Calculated properties

CuW (P4/nmm) by PET-MAD-S 1.6 (machine-learned potential) -> V/N 14 A^3/atom
TiMoCo (Ima2), -1.2% biaxial strain in the (100) plane by DFT (PBEsol) -> V/N 14 A^3/atom
Ga2AlP3 (I-4m2), (001) in-plane biaxial strain of +3% by DFT (PBEsol) -> V/N 21 A^3/atom
TiPbTe3 (Amm2) by DFT (PBE) -> V/N 34 A^3/atom
Al2Zn3Ge3N8 (Cmm2), P = 2.5 GPa by SevenNet-0 (machine-learned potential) -> V/N 12 A^3/atom
ordered W0.25Mo0.75Se0.75Te1.25 (Pm) by PBE+D3(BJ) -> V/N 23 A^3/atom
ZnMg2O3 (P-3m1) by DFT-LDA -> V/N 9 A^3/atom
BaH2 (Pnma) by PET-OMat-S+D3(BJ) (machine-learned potential) -> V/N 18 A^3/atom [expt.: volume = 18.54 Å³/atom (diffraction)]